Computed values

| formula | symmetry | case | functional | volume [Å³ per atom] | experiment |
|---|---|---|---|---|---|
| NbW | Pm-3m | - | rSCAN | 16.8 | - |
| SnZrGe2 | P-4m2 | - | PBE | 30.0 | - |
| CuCd4As3 | P-6m2 | - | PET-OMat-S (machine-learned potential) | 23.0 | - |
| TiO2-II | - | -0.5% biaxial strain in the (001) plane | Buckingham (force field) | 9.9 | unstrained TiO2 (P42/mnm): volume = 10.41 Å³/atom (diffraction) |
| InGa4Sb5 | I-4m2 | - | PET-OMAD-S+D3(BJ) (machine-learned potential) | 28.6 | - |
| MgScGaO4 | R3m | +3% biaxial strain in the (0001) plane | SevenNet-l3i5 (machine-learned potential) | 12.0 | - |
| Sn4C3Ge | P3m1 | - | LDA | 17.7 | - |
| HgCd2Te3 | P3m1 | - | PBE+D3 | 34.6 | - |
| TaW3 | Pm-3n | - | EAM (force field) | 16.7 | - |
| rock-salt ZnO | Fm-3m | - | optB88-vdW | 10.0 | ZnO (P63mc): volume = 11.80 Å³/atom (diffraction) |
| ZnSnO2 | Pmm2 | at 6 GPa | PBE+D3(BJ) | 14.0 | - |
| In6P5As | P3m1 | - | PET-MAD-S 1.6 (machine-learned potential) | 26.1 | - |
| ordered Al0.5In0.5P | P3m1 | - | PET-OMAD-S (machine-learned potential) | 21.2 | - |
| kotoite-type Mg3B2O6 | - | -3% biaxial strain in the (010) plane | PET-OMat-S (machine-learned potential) | 9.2 | unstrained Mg3B2O6 (Pnnm): volume = 9.29 Å³/atom (diffraction) |
| YAlS3 | Imma | - | PBEsol | 19.4 | - |
| In4Al2P5Sb | Pm | -3% uniaxial strain along [001] | PBEsol | 24.5 | - |
| Sn3PtSe8 | P-3m1 | +2% biaxial strain in the (0001) plane | rev-vdW-DF2 | 24.9 | - |
| ordered Sc0.75In0.25N | P-43m | - | PET-OMat-S (machine-learned potential) | 15.0 | - |
| Ti3CN2 | P-3m1 | +1% biaxial strain in the (11-20) plane | PBE | 9.9 | - |
| SbBN2 | P-3m1 | - | rev-vdW-DF2 | 14.1 | - |
| ordered In0.25Ga0.75As | P3m1 | - | TPSS | 24.8 | - |
| matlockite-type SrFBr | P4/nmm | - | PBE | 22.7 | - |
| Mg3GaAlO6 | R3m | - | PBE | 11.2 | - |
| CrN | I4/mmm | -1% uniaxial strain along [001] | PBEsol | 8.4 | unstrained CrN (Fm-3m): volume = 8.92 Å³/atom (diffraction) |
| BaAl2Si2 | Pnma | -2.25% biaxial strain in the (001) plane | PBE | 22.7 | unstrained BaAl2Si2 (Pnma): volume = 23.16 Å³/atom (298 K, diffraction) |
| ordered Sn0.5Ge0.5Te | Cm | - | LDA | 27.9 | - |
| ordered Ta0.5Nb0.5As0.5P0.5 | Imm2 | at 7.5 GPa | SevenNet-0 (machine-learned potential) | 16.3 | - |
| TaVO5 | Cmmm | - | PET-OMAD-S (machine-learned potential) | 17.1 | TaVO5 (Pnma): volume = 16.19 Å³/atom (diffraction) |
| LaLuAl2O6 | Pmma | Pmma order with 67% unlike pairs | PBE | 10.6 | - |
| AgInTe2 | R-3m | - | r²SCAN+SOC | 27.3 | AgInTe2 (I-42d): volume = 33.02 Å³/atom (diffraction) |
| AcN | P63mc | +1.5% biaxial strain in the (0001) plane | TPSS | 25.0 | - |
| SrAg2Ga | R-3m | - | r2SCAN | 24.4 | - |